Computed values

Calculations on LiZnC12 (P6/mmm) with DFT (PBEsol) yield a softest optical mode frequency at q = 0 (negative if unstable) of 39.35 1/cm.
With DFT (PBE), we obtain for CrMoO6 (P4/mmm) an E_f of -1.51 eV per atom.
Calculations on SnZrGe2O8 (Pmm2) with DFT (PBE) yield a calculated band gap E_g of 0.86 eV.
Calculations on SrBiO2I (Cmcm) with r2SCAN+SOC yield a compression modulus of 41 GPa.
Calculations on alpha-MoB2 (P6/mmm) (+0.75% shear strain between [0001] and [11-20]) with AM05 yield a density of states within about 0.2 eV of the Fermi energy of 0.478 states/eV per atom, an average band velocity magnitude at E_F of 6.589 10⁵ m/s, a ΔE vs. the undeformed cell of 0.255 meV/atom and a τ_shear of 1.287 GPa.
With DFT (PBEsol), we obtain for Sc3InAl2N6 (P3m1) (at 6 GPa) a softest optical mode frequency at q = 0 (negative if unstable) of 97.55 1/cm.
Calculations on Li2ZrTeO6 (R3) with PBE0@PBE yield a calculated band gap E_g of 5.50 eV. Experiment gives Li2ZrTeO6 (R3) an optical gap of 4.06 eV (at an unstated temperature).
Calculations on TaVN2 (P-6m2) (-2% biaxial strain in the (0001) plane) with PET-OMAD-S (machine-learned potential) yield a mean atomic volume of 9.3 A^3/atom.
Calculations on Ni2Cu2In3Sn (Pmm2) with PET-OMat-S (machine-learned potential) yield an E_f of -0.02 eV per atom.
With DFT (PBE), we obtain for WSi2 (Fm-3m) a mean atomic volume of 17.0 A^3/atom. When WSi2 (I4/mmm) is measured, the volume is 13.48 Å³/atom (diffraction).
Calculations on ordered Al0.75Ga0.25As (P-43m) (-0.75% biaxial strain in the (111) plane) with DFT (PBEsol) (remark: doubtful) yield an average high-frequency dielectric constant of 10.48.
With DFT (PBEsol), we obtain for In6PAs3Sb2 (P3m1) a density of states within about 0.4 eV of the Fermi energy of 0.483 states/eV per atom.
With r2SCAN meta-GGA, we obtain for ordered Sn0.25Ge0.25Si0.5O2 (P3) (+1.6% biaxial strain in the (0001) plane) a lattice parameter a of 5.276 Å, a cell parameter along the c axis of 9.107 Å, a density of 2.841 g cm⁻³, a mean NN distance of 1.649 Å, a minimum distance from Ge to its nearest neighbors of 1.719 Å and a longest Ge–X distance (X = first-shell neighbor) of 1.734 Å.
With DFT (PBE), we obtain for La7Ni3 (P63mc) (+2% biaxial strain in the (10-10) plane) a calculated band gap E_g of 0.00 eV. When unstrained La7Ni3 (P63mc) is measured, the band gap is 0 eV (a metal, no gap).
With optB88-vdW, we obtain for ordered Hf0.5Zr0.5Cl4 (P-1) (-3.6% biaxial strain in the (100) plane) (remark: doubtful) an orientationally averaged effective hole mass (harmonic average) of 1.574 m_e.
Calculations on ordered Hf0.75Zr0.25O2 (Amm2) (+0.8% biaxial strain in the (100) plane) with optB86b-vdW yield a calculated minimum direct energy gap of 4.497 eV.
Calculations on ordered In0.5Al0.5Sb (P3m1) with HSE06 hybrid DFT yield a calculated minimum direct energy gap of 1.020 eV.
With r2SCAN+D3(BJ), we obtain for AlB7P8 (Pmm2) (at 2 GPa) a mean atomic volume of 16.0 A^3/atom.
Calculations on SiO2 (Pna21) with DFT (PBEsol) (remark: doubtful: it includes the strain energy of another functional's geometry) yield an E_f of -2.87 eV per atom. Experiment gives SiO2 (alpha, P3121) a formation enthalpy of -910.94 kJ/mol (298 K).
With PET-OMat-S (machine-learned potential), we obtain for RuWCN (P-6m2) (at 9 GPa) a mean atomic volume of 10.0 A^3/atom.
With HSE06 hybrid DFT, we obtain for ScGaAl2P4 (P4/mmm) a calculated band gap E_g of 0.00 eV.
With SevenNet-l3i5 (machine-learned potential), we obtain for Al2O3 (R3m) a softest optical mode frequency at q = 0 (negative if unstable) of 215.7 1/cm.
Calculations on NbTiMoN3 (Amm2) with DFT (PBEsol) yield a density of states within about 0.2 eV of the Fermi energy of 0.126 states/eV per atom.
Calculations on LuScN2 (C2/m) with PET-OMAD-S (machine-learned potential) yield an E_f of -1.84 eV per atom.